Calculated properties

Crystal, Space group, Case, Functional, Remark, Result, lab value
PtCoSSe, P-6m2, -, DFT-r2SCAN, not the ground state, density of states within about 0.4 eV of the Fermi level 0.550 states/eV per atom; spin polarisation near the Fermi level -6.45 %; largest spin moment on one atom 1.620 μB, -
33R-SiC, R3m, +1% axial strain along [1-100] at fixed cross-section, DFT-PBE, -, "energy relative to the unstrained cell 1.564 meV/atom; uniaxial stress, positive in tension 4.740 GPa", -
Sn2Ir2Ho, I4/mmm, -, DFT-PBEsol, -, volume 21 Å³/atom, -
OsGe, P213, under biaxial strain of +0.8% in the (111) plane, PET-OMAD-S+D3(BJ) (machine-learned potential), -, "energy relative to the unstrained cell 2.039 meV/atom; mean in-plane stress, positive in tension 2.944 GPa", -
InAg, P3m1, -, DFT-PBEsol, -, volume 20 Å³/atom, -
CuRu2, I4/mcm, -, DFT-PBEsol, -, formation energy 0.5 eV/atom, -
MoTi2NbN4, P2/m, -, rev-vdW-DF2, -, formation energy -1.4 eV/atom, -
NiZrHfP, P21/m, -, DFT-PBEsol, -, density of states within about 0.2 eV of the Fermi level 0.724 states/eV per atom, -
orthorhombic CoSb2, -, -, DFT-PBEsol, -, density of states within about 0.2 eV of the Fermi level 0.312 states/eV per atom, -
scheelite WCaO4, -, -, DFT-PBEsol, -, formation energy -2.7 eV/atom, formation enthalpy = -392.5 kcal/mol (298 K)
SnK2Br6, P21/c, under biaxial strain of -1% in the (001) plane, DFT-r2SCAN, -, longest distance from Sn to its first shell of neighbours 2.632 Å; strain normal to the (001) plane 1.105 %, -
rock-salt TaC, Fm-3m, -, DFT-PBEsol, -, bulk modulus 346 GPa, "bulk modulus = 283 GPa (rock salt, single crystal, from measured single-crystal elastic constants)"
Ge2OF5, C2/m, -, DFT-PBEsol, -, formation energy -2.2 eV/atom, -
AlHf6SiC4, P-6m2, -, SCAN, doubtful: it includes the strain energy of another functional's geometry, formation energy -0.9 eV/atom, -
hcp Pd, P63/mmc, started as hcp, PET-OMAD-S (machine-learned potential), -, volume 15 Å³/atom, Pd (Fm-3m): volume = 14.71 Å³/atom (diffraction)
beta-ZrSi, -, -, rSCAN, doubtful: it includes the strain energy of another functional's geometry, energy relative to the Pnma structure 1.23 meV/atom, -
In5BN6, P3m1, -, SevenNet-0 (machine-learned potential), -, formation energy 0.1 eV/atom, -
ordered Sr0.5Ca1.5ZnN2, Amm2, under biaxial strain of +0.75% in the (001) plane, DFT (LDA), -, calculated band gap 0.7 eV, -
NdEuC5, C2/c, -, PBE+U, -, formation energy 0.3 eV/atom, -
HfTi3O8, C222, at 4 GPa, DFT-PBEsol, -, longest distance from O to its first shell of neighbours 2.089 Å; change in volume -2.082 %, -
IrPtNi2Si4, Pm, -0.5% uniaxial strain along [001], MACE-MPA-0 (machine-learned potential), -, volume 14 Å³/atom, -
GaInYN3, C2/m, -, DFT-PBEsol, -, hole mass (harmonic mean over directions) 0.658 m_e, -
ordered In0.6Ga0.4P0.8As0.2, R3m, +1.5% axial strain along [0001] at fixed cross-section, SevenNet-0 (machine-learned potential), -, "energy relative to the unstrained cell 1.664 meV/atom; uniaxial stress, positive in tension 1.429 GPa", -
GaIn2PAs2, Imm2, -, vdW-DF-C09, without LO-TO splitting, highest zone-center phonon frequency 316 cm-1, -